Simulation summary

crystal; symmetry; case; functional; remark; result; measured
tetragonal Sc5MnPd4; P4/mmm; opposite spins on successive (001) layers; DFT-PBEsol; doubtful; "max. atomic spin moment ms 1.432 μ_B; E − EFM (FM-initialized reference) -6.48 meV per Mn atom"; -
tetragonal CoPdSi2; P4mm; -; DFT-PBEsol; -; "C13 154.4 GPa; C33 291.7 GPa; C44 117.2 GPa; Poisson's ratio (Hill) 0.377"; -
rhombohedral Sn4ZnSe2Te3; R3m; -; DFT-PBEsol; -; calculated energy gap 0.00 eV; -
triclinic C6H16Cu2N2O12; P-1; under 0.5 GPa; r2SCAN+rVV10; -; volume 8.5 Å3/atom; C6H16Cu2N2O12 (P-1) at ambient pressure: volume = 9.22 Å³/atom (293 K, diffraction)
rhombohedral ordered In0.4Ga0.6As0.2Sb0.8; R3m; -; DFT (LDA); doubtful: it includes the strain energy of another functional's geometry; ΔEf -0.14 eV per atom; -
monoclinic ordered CuGa0.5Al0.5Se2; C2; -; DFT-PBEsol; -; volume 21.4 Å3/atom; -
rhombohedral AlCo3; R-3m; -; DFT-r2SCAN; -; "N(E) within ~0.4 eV of EF 0.810 states/eV per atom; degree of spin polarisation around EF -63.96 %; max. atomic spin moment ms 1.600 μ_B"; -
monoclinic SbAsTe3; C2/m; -; r2SCAN+D3(BJ); doubtful: the gap is so narrow that the bands may be crossed or inverted; calculated direct band gap 0.121 eV; -
triclinic W2Ru4IrPt; P1; -; DFT-PBEsol; -; volume 14.1 Å3/atom; -
orthorhombic TiNbSb; Pnma; -; DFT-r2SCAN; -; ΔEf -0.42 eV per atom; -
monoclinic CdMnTe2; Cm; biaxially strained by +2% in the (001) plane; DFT-PBEsol; doubtful; hole effective mass (harmonic mean over directions) 0.369 m_0; -
orthorhombic Pb2HgSe3; Immm; -; DFT-PBEsol; -; N(E) within ~0.2 eV of EF 0.177 states/eV per atom; -
tetragonal Sr2ScNbO6; I4/m; -; DFT-PBEsol; -; volume 12.9 Å3/atom; -
SnReF6; R-3; -; DFT-PBEsol; -; CBM effective mass 1.91 m_0; -
Fe4Co3Pd; I4/mmm; -; DFT-PBEsol; -; volume 11.6 Å3/atom; -
orthorhombic N; C222_1; -; HSE06+BSE; -; median optical transition energy 11.61 eV; -
Ni3Pt4Cu; P4/mmm; at 2.5 GPa; DFT-PBEsol; -; "N(E) within ~0.2 eV of EF 1.347 states/eV per atom; degree of spin polarisation around EF -40.44 %; max. atomic spin moment ms 0.711 μ_B"; -
trigonal VCrGaC; P-3m1; -; MACE-MPA-0 (machine-learned potential); -; ΔEf -0.36 eV per atom; -
orthorhombic Mo2Co5Rh; Amm2; biaxially strained by +3% in the (010) plane; DFT-r2SCAN; -; "N(E) within ~0.2 eV of EF 0.623 states/eV per atom; degree of spin polarisation around EF 13.67 %; max. atomic spin moment ms 1.112 μ_B"; -
rhombohedral CaPb2; R-3m; -; DFT-r2SCAN; -; volume 34.0 Å3/atom; -
orthorhombic Hf4TiMo; Amm2; under 8 GPa; DFT-r2SCAN; -; N(E) within ~0.2 eV of EF 1.059 states/eV per atom; -
tetragonal Co2Pd2Fe; I4mm; -; DFT-PBEsol; without LO-TO splitting; highest phonon wavenumber at q = 0 (without LO–TO splitting) 265 cm⁻¹; -
trigonal ZrCo2P2; P-3m1; -; DFT-HSE06; doubtful: it includes the strain energy of another functional's geometry; ΔEf -0.77 eV per atom; -
MnAu2Ag6; P-1; -2% uniaxial strain along [100]; DFT-PBEsol; -; "maximum first-shell Au–neighbour separation r_max 2.981 angstrom; average strain perpendicular to the loading direction 0.884 %"; -
orthorhombic ordered Cd0.5Zn0.5Se0.25Te0.75; Fmm2; C2 ordering; HSEsol; doubtful: it includes the strain energy of another functional's geometry; relative energy vs. Fmm2 ordering 0.081 meV/atom; -
hexagonal Ag6ZnGa; P-6m2; -; DFT-r2SCAN; -; N(E) within ~0.2 eV of EF 0.311 states/eV per atom; -
YHO2; P21/m; -; DFT-HSE06; -; calculated direct band gap 5.881 eV; -
La4SeS4; C2/m; -; DFT-PBEsol; -; ΔEf -2.12 eV per atom; -
orthorhombic ordered In0.8Ga0.2P0.2As0.8; Imm2; -; SevenNet-0 (machine-learned potential); -; volume 27.6 Å3/atom; -
CO2; Pbcn; at 4.5 GPa; TASK; -; calculated energy gap 9.00 eV; -
monoclinic C6H6IP; P2_1/m; -; DFT (LDA); -; calculated energy gap 2.67 eV; -
tetragonal HfTiNbSn; P4mm; biaxially strained by +1.6% in the (001) plane; DFT-HSE06; -; volume 19.8 Å3/atom; -